Simulation summary

Q: What does PET-OMat-S (machine-learned potential) give for SnMn in P213, No. 198?
A: The average volume per atom is 18.1 A^3/atom.

Task: estimate the PBEsol result for In3Cd3P3SeS2 in Cm, No. 8.
Answer: average volume per atom 25.6 A^3/atom

Task: estimate the r2SCAN+D3(BJ)-ATM result for AlPOTeSe2 in P1, No. 1.
Answer: average volume per atom 25.3 A^3/atom

Task: estimate the MS0 result for AlMg3 in Pm-3m, No. 221.
Answer: average volume per atom 20.8 A^3/atom

Task: estimate the HSE06 result for Al2WTa in Pm, No. 6.
Answer: average volume per atom 15.8 A^3/atom

Task: estimate the r2SCAN+rVV10 result for V2CoHfGe2 in I4mm, No. 107.
Answer: average volume per atom 14.9 A^3/atom

Q: What does AM05 give for β-W-type InNb3 (under an applied pressure of 12 GPa)?
A: The average volume per atom is 17.0 A^3/atom.
Measurements on InNb3 (Pm-3n) at ambient pressure find a volume of 18.64 Å³/atom (diffraction).

Task: estimate the r2SCAN result for ZnCa2 in I4/mcm, No. 140.
Answer: average volume per atom 31.0 A^3/atom

Task: estimate the LDA result for NiAuHf2 in Amm2, No. 38.
Answer: average volume per atom 17.2 A^3/atom

Q: What does BLYP give for ordered MgS0.25Se0.75 in Pm-3m, No. 221?
A: The average volume per atom is 21.3 A^3/atom.

Q: What does r2SCAN give for GaCsTe2 in P-1, No. 2?
A: The average volume per atom is 42.5 A^3/atom.
Experiment gives GaCsTe2 (C2/c) a volume of 38.40 Å³/atom (diffraction).

Task: estimate the r2SCAN result for CdRh2In in Fm-3m.
Answer: average volume per atom 16.3 A^3/atom